Ca3Ni8In (R3m) | r²SCAN | d(log moment)/d(log volume): 5.16 | bulk modulus (K): 112 GPa
LaPdCd$_2$ (Cmcm) | r²SCAN | 5d-projected local density of states at the Fermi level per eV per lanthanum atom: 0.78 | 4f-projected local density of states at the Fermi level per eV per lanthanum atom: 0.088 | 4d-projected local density of states at the Fermi level per eV per palladium atom: 0.11 | 4d-projected local density of states at the Fermi level per eV per cadmium atom: 0.007
BaGeWO$_6$ (P$\bar{3}$1c) | r2SCAN with spin–orbit coupling | r2SCAN+SOC band gap: 2.76 eV
Hf$_2$RhAu$_6$ (C2/m) | r²SCAN | interband ε$_2$ at 3 eV: 17 | interband ε$_2$ at 5 eV: 8.7
Cs$_2$Rh$_2$NpS$_6$ (C2/m) | r2SCAN+rVV10 shifted to the HSE06 gap | refractive index n for 589 nm light polarised normal to (001): 2.59 | refractive index along the b axis at 589 nm: 3.17 | refractive index at 589 nm for light polarized along a: 3.18
Dion–Jacobson RbSr$_2$Nb$_3$O$_{10}$ | r2SCAN shifted to the HSE06 gap | long-wavelength index of refraction: 2.02 | high-frequency relative permittivity: 4.09 | refractive index at 589 nm: 2.08 | Δn(λ → ∞): 0.042 | double refraction for 589 nm light: 0.036 | V$_d$: 26
MgMn$_2$Fe$_2$(PO$_4$)$_4$ (P1) | r2SCAN+U | n-type DOS effective mass: 4.6 m0 | 300 K effective density of conduction-band states N$_C$: 2.5e+20 cm⁻³ | energy distance to the next-lowest conduction band with the same spin orientation: 0.67 eV | effective hole mass for density of states calculations: 17 m0 | effective DOS N$_v$ (T = 300 K): 1.8e+21 cm⁻³ | VB1–VB2 splitting in the spin channel of the VBM: 0.29 eV
Y$_2$AuAl$_6$Ge$_4$ (R$\bar{3}$m) | r²SCAN | calculated E$_{gap}$ with SO coupling: 0.00 eV
C$_{10}$H$_{26}$Cl$_2$N$_6$NiO$_8$ (P$\bar{1}$) | r2SCAN+rVV10 | mean N Bader volume: 13.6 Å³ | mean H Bader volume: 3.8 Å³ | mean Ni Bader volume: 8.8 Å³ | mean C Bader volume: 7.8 Å³ | mean O Bader volume: 17.0 Å³ | mean Cl Bader volume: 34.5 Å³
BiHfTaO$_6$ (P$\bar{3}$1c) | HSE06 | calculated minimum direct energy gap: 4.13 eV | calculated E$_{gap}$ with SO coupling: 2.92 eV | calculated min. direct gap (incl. SOC): 3.19 eV
Ac$_3$CoO$_6$ (Cmc2$_1$) | r2SCAN+U | E_above_hull: 22 meV/atom | ρ: 7.97 g/cm^3 | formation energy with SOC: -3.094 eV/atom
Li$_{15}$Si$_4$ (I$\bar{4}$3d) | r²SCAN | shear elastic modulus: 21.4 GPa | modulus of elasticity in tension: 51.9 GPa | Poisson ratio (ν): 0.21 | ρ: 1.20 g/cm^3 | bulk modulus (K): 30.3 GPa | universal anisotropy index A^U: 0.78 [observed: density = 1.179 g/cm³, bulk modulus = 28.4 GPa (powder, 295 K, synchrotron XRD in a diamond anvil cell); Li3.75Si (alloy): Young's modulus = 12 GPa (lithiated from crystalline Si)]
Ba$_6$Ag$_2$Zn (Fmmm) | r2SCAN+rVV10 | spectral position of the reflectivity minimum: 480 nm | reflectance at the local minimum of the reflection spectrum: 37 %
Li2CuTaSe4 (P-42m) | r2SCAN+rVV10 | E_above_hull: 38 meV/atom | atomization energy per atom: 4.25 eV/atom | ρ: 4.48 g/cm^3 | formation energy with SOC: -0.937 eV/atom
La2PdPt3Ga4 (P-4m2) | r²SCAN | reflectivity for light of wavelength 450 nm: 46 % | reflectivity for light of wavelength 550 nm: 51 % | reflectivity for light of wavelength 633 nm: 60 % | reflectivity for light of wavelength 650 nm: 61 %
LiSr2(CN2)Br3 (Fd-3m) | r²SCAN | VB1–VB2 splitting: 0.00 eV